With GGA-PBE, we obtain for InMgNi₂Zr (space group No. 65) (remark: doubtful: it includes the strain energy of another functional's geometry) a ΔEf of -0.3 eV/atom.

With PBE0@PBE, we obtain for ordered In₀.₅Al₀.₅N(110) (space group No. 122) (6.7 Å film) a calculated minimum direct band gap of 3.015 eV. In the lab, In0.5Al0.5N (alloy, wurtzite, P63mc) shows an optical gap of 2.56 eV (film, sputtered on sapphire, degenerate n-type 10^20-10^21 cm-3, Burstein-Moss shifted).

Calculations on a neutral bismuth-site vacancy (site 2 of 2) in Bi₄GeTe₇ (space group No. 164) (36-atom cell) with HSE (remark: doubtful: the moment doesn't fit the electron count, so bands are partly filled on this k-mesh) yield a calculated width of the largest electronic gap close to EF of 0.615 eV, a calculated energy separation between the highest filled and lowest empty states of 0.000 eV, a M_tot per cell of 2 μ_B and a maximum spin magnetic moment on a single atom of 0.318 μ_B. In experiments on undoped Bi4GeTe7 (layered, alternating Bi2Te3 quintuple and GeBi2Te4 septuple layers, PbBi4Te7 type, P-3m1), the band gap is 0.17 eV (single crystal, 23 K, ARPES).

Calculations on a (010)-oriented film of Hg₂Te₃Zn (about 13 Å thick ({110} on the underlying cubic axes), with S for the outermost Te) with HSE06@PBE yield an E_vac − E_VBM of 5.4 eV.

With MACE-MPA-0 (machine-learned potential), we obtain for a neutral chlorine interstitial in ordered Cs₀.₇₅Rb₀.₂₅Cl (space group No. 65) (32-atom cell, from the pure elements) an E_f of 0.5 eV.

Calculations on Ca substituting for Sc in ScAgP2S6 (space group P-31c) (1 in 4) with r2SCAN+D3(BJ) (remark: doubtful) yield a M_tot per cell of 1 μ_B.

Calculations on ordered Ba₀.₅Sr₀.₅F₂(100) (space group No. 129) (4.2 Å film) with PET-MAD-S 1.6 (machine-learned potential) yield a specific surface energy of 0.5 J m-2.

Calculations on a neutral sodium-on-gold antisite in C15 Au₂Na (24-atom cell) with r²SCAN yield an electronic DOS in a window of about ±0.4 eV centered on the Fermi energy of 0.248 states/eV per atom.

Calculations on a sheet of In2Te2S with GGA-PBE yield an electronic DOS in a window of about ±0.4 eV centered on the Fermi energy of 0.345 states/eV per atom.

With GGA-PBE, we obtain for C₄Hf₂TiW (space group No. 12) an electronic DOS in a window of about ±0.4 eV centered on the Fermi energy of 0.302 states/eV per atom.

Calculations on HfO₄V(001) (space group No. 4) (9.9 Å film) with HSE (remark: doubtful: the step to a band edge, which was taken from another method's bands, may not hold here) yield an E_vac − E_VBM of 4.3 eV.

With r²SCAN, we obtain for the (11-20) surface of trigonal BaSi2 (space group P-3m1) (10.2 Å film) a specific surface energy of 0.5 J m-2.